Cd4SSe2Te (space group Pm), +0.75% uniaxial strain along [010] | Stillinger-Weber (force field) | volume 28.5 Å³/atom
Ni (space group Fd-3m, cubic) | r²SCAN (remark: doubtful) | volume 11.2 Å³/atom; vs experiment: Ni (Fm-3m): volume 10.94 Å³/atom (293 K, diffraction)